First-principles data

Formula, Space group, Case, Functional, Remark, Result, observed
CaV₂O₆, C2/m, -, DD-RSH-CAM+SOC, -, computed bandgap energy 6.4 eV, -
ordered ZnS₀.₆Te₀.₄, C2, uniaxially strained by +1.5% along [010], DFT (PBEsol), -, ΔE vs. the undeformed cell 0.813 meV atom⁻¹; uniaxial stress (tension positive) 0.791 GPa, -
ordered AlP₀.₆₂₅Sb₀.₃₇₅, Pm, under biaxial strain of +1.5% in the (010) plane, PBEsol+D3, -, computed bandgap energy 0.3 eV, -
Sr₂AgCu, R3m, -, DFT (PBEsol), doubtful, average vF 4.497 10⁵ m/s; Drude ħω_p (c-axis component) 3.894 eV; (ρλ)_c 19.90 10⁻¹⁶ Ω m², -
LuSc3S4F4, I4mm, +1.5% biaxial strain in the (110) plane, r2SCAN+SOC, -, mean atomic volume 14 Å³ per atom, -
LiNbO3-type MgTiO3, R3c, -1% uniaxial strain along [0001], SCAN, -, mean atomic volume 10 Å³ per atom, unstrained MgTiO3 (R-3): volume 10.25 Å³/atom (diffraction)
Tl₂Sn₂S₃, C2/m, -, PET-MAD-S 1.6 (machine-learned potential), -, Debye temperature (elastic) 161.2 K, -
VCoGa₂, P4/mmm, -, r2SCAN+rVV10, -, mean atomic volume 13 Å³ per atom, -
VNb, Fd3̄m, -, GW (G₀W₀@PBE), -, DOS near EF (about ±0.2 eV) 1.683 states/eV per atom; average vF 3.939 10⁵ m/s, -
Au₂NiGa, P4/mmm, -, PET-OMat-S (machine-learned potential), -, bulk modulus B0 137 GPa, -
Y2InAl, Amm2, -, DFT (PBEsol), doubtful, average vF 2.746 10⁵ m/s, -
stannite Cu₂ZnGeS₄, -, "uniaxial ε_[001] = +2.4%, ε⊥ = 0", HISS, -, computed bandgap energy 2.3 eV, "unstrained Cu2ZnGeS4 (stannite, I-42m): band gap 2.25 eV (300 K, direct)"
YAl, Cmcm, -, DFT (PBEsol), -, lowest ω_opt(Γ) (< 0 if imaginary) 122.7 cm^-1, -
In₃GaNAs₃, R3m, -, DFT (PBEsol), -, mean atomic volume 24 Å³ per atom, -
CrRh₂Sn, I4/mmm, -, PBEsol+SOC, -, magnetization M 0.0 μB per atom, -
CaCdSn₃O₈, Cm, -, DFT-LDA, doubtful: it includes the strain energy of another functional's geometry, formation energy -2.2 eV atom⁻¹, -